At the rSCAN level, ordered Sn0.25Si0.25Ge0.5 (P3m1, trigonal) (-1% (0001) biaxial strain) shows a calculated bandgap of 0.00 eV.

In the lab, Al2GaN3 (alloy, P63mc) shows a band gap of 4.87 eV (film, optical transmittance and reflectance). According to GW (G0W0@PBE), Al2GaN3 (Immm, orthorhombic) (ε_[100] = +1.6%, uniaxial) has a calculated bandgap of 4.08 eV.

According to PBE0@PBE, In2YN3 (C2/c, monoclinic) (-4.5% (001) biaxial strain) has a calculated bandgap of 2.77 eV.

At the DFT-PBEsol level, Co2Ni2SnGe (P3m1) (at 5 GPa) shows a calculated bandgap of 0.00 eV.

At the GW (G0W0@PBE) level, ordered Na0.5Li0.5H (P4/mmm, tetragonal) (-1% (001) biaxial strain) shows a calculated bandgap of 5.80 eV.

According to vdW-DF2, Sb2GeO5 (Imm2) has a calculated bandgap of 0.28 eV.

At the PBEsol0 level, NaMgF3 (Pnma) (+2.25% biaxial strain in the (001) plane, other dimensions held) shows a calculated bandgap of 9.68 eV.

At the GFN1-xTB (tight binding) level, Ag3CuCl2Br2 (R-3m) (at 2 GPa) shows a calculated bandgap of 1.23 eV.

In experiments on SnO2 (P42/mnm), the band gap is 3.5 eV (rutile). According to HSE06@PBE, rutile SnO2 has a calculated bandgap of 2.35 eV.

When Hf0.5Ti0.5O2 (orthorhombic, Pbcn) is measured, the optical gap is 3.42 eV (film, annealed, indirect allowed transition, XPS Hf:Ti 0.38:0.62, optical absorption). At the DFT-PBEsol level, ordered Hf0.5Ti0.5O2 (I-4m2, tetragonal) shows a calculated bandgap of 2.24 eV.

Experiment gives unstrained ZnS (4H, P63mc) a band gap of 3.85 eV. At the AM05 level, 4H-ZnS (-1.6% (0001) biaxial strain) shows a calculated bandgap of 2.51 eV.

According to PBE+rVV10L, a sheet of GeScSbTe4 has a calculated bandgap of 0.73 eV.

At the HSE06@PBE level, ordered CdS0.25Se0.5Te0.25 (Pm, monoclinic) (-2% (001) biaxial strain) shows a calculated bandgap of 0.96 eV.

According to PBE+D4, ordered In0.25Ga0.75Se0.5S0.5 (P3m1, trigonal) (-0.75% (0001) biaxial strain) has a calculated bandgap of 1.10 eV.

According to DFT-PBE, NbTa2ZrN4 (Cmmm, orthorhombic) (at 1.5 gigapascals) has a calculated bandgap of 0.00 eV.

According to DFT-PBE, Sn2CuAg5 (Pm, monoclinic) (+1.6% (001) biaxial strain) has a calculated bandgap of 0.00 eV.